Computed values

## trigonal Au<sub>2</sub>PbSnO<sub>4</sub> in P-3m1, under an applied pressure of 5 GPa
PBE results
cell volume per atom: 17 Å³/atom

## rhombohedral B<sub>2</sub>NAs in R3m
GFN1-xTB (tight binding) results
cell volume per atom: 10 Å³/atom

## trigonal CSi<sub>3</sub> in P3m1
GFN1-xTB (tight binding) results
cell volume per atom: 16 Å³/atom

## rhombohedral TiCo in R-3m
PBEsol results
cell volume per atom: 13 Å³/atom

## trigonal EuZn<sub>2</sub>Sb<sub>2</sub> in P-3m1, under an applied pressure of 6 GPa
PBE results
cell volume per atom: 24 Å³/atom

## BaPbZrHfO6 in Pmmm
MACE-MPA-0 (machine-learned potential) results
cell volume per atom: 15 Å³/atom

## Bi3Pb in Cm
PBE results
cell volume per atom: 36 Å³/atom

## tetragonal Ir<sub>2</sub>RhAl<sub>3</sub> in P4/mmm
PBEsol results
cell volume per atom: 13 Å³/atom

## NiTi2S2Se2 in Cm
PET-OMat-S (machine-learned potential) results
cell volume per atom: 17 Å³/atom

## antiferrodistortive SrTiO<sub>3</sub>, (001)-plane biaxial strain: -0.75%
rigid-ion Morse (force field) results
remark: doubtful
cell volume per atom: 12 Å³/atom
expt.: unstrained SrTiO3 (I4/mcm): volume 11.84 Å³/atom (diffraction)

## hexagonal NiCu in P-6m2
PBEsol results
cell volume per atom: 11 Å³/atom

## Nb3VN4 in P-6m2
PET-OMat-S (machine-learned potential) results
cell volume per atom: 11 Å³/atom

## orthorhombic PdCoPt<sub>3</sub>Ni<sub>3</sub> in Pmm2
PBE results
cell volume per atom: 13 Å³/atom

## 3C-SiC in F-43m
PET-OMat-S (machine-learned potential) results
cell volume per atom: 10 Å³/atom
expt.: volume 10.35 Å³/atom (diffraction)

## tetragonal ScNbO<sub>4</sub> in P-4m2
PBEsol results
cell volume per atom: 10 Å³/atom

## trigonal HgZnTe<sub>2</sub> in P3m1, ε_[0001] = +1%, uniaxial
Stillinger-Weber (force field) results
cell volume per atom: 31 Å³/atom

## YIn2Al2N5 in Cm
CHGNet 0.3.0+D3(BJ) (machine-learned potential) results
cell volume per atom: 14 Å³/atom

## orthorhombic HfNiSi<sub>2</sub> in Pmn2<sub>1</sub>, (001)-plane biaxial strain: +1%
PBEsol results
cell volume per atom: 14 Å³/atom

## cubic SnZr<sub>3</sub>Ge<sub>4</sub> in P-43m
MACE-MPA-0 (machine-learned potential) results
cell volume per atom: 30 Å³/atom

## rhombohedral NiFe<sub>2</sub>MoO<sub>6</sub> in R3
PBE+U results
cell volume per atom: 11 Å³/atom

## B2 FeRh
optB88-vdW results
cell volume per atom: 14 Å³/atom
expt.: volume 13.41 Å³/atom (diffraction)

## tetragonal Fe<sub>2</sub>Pt<sub>3</sub>Ni<sub>3</sub> in P4mm, (001)-plane biaxial strain: -0.75%
PBEsol results
cell volume per atom: 13 Å³/atom

## tetragonal Cs<sub>5</sub>SrCaP<sub>3</sub> in I-4m2
PBE results
cell volume per atom: 39 Å³/atom

## W4SSe7 in P3m1, +3.6% uniaxial strain along [1-100]
PBE+D3(BJ) results
cell volume per atom: 20 Å³/atom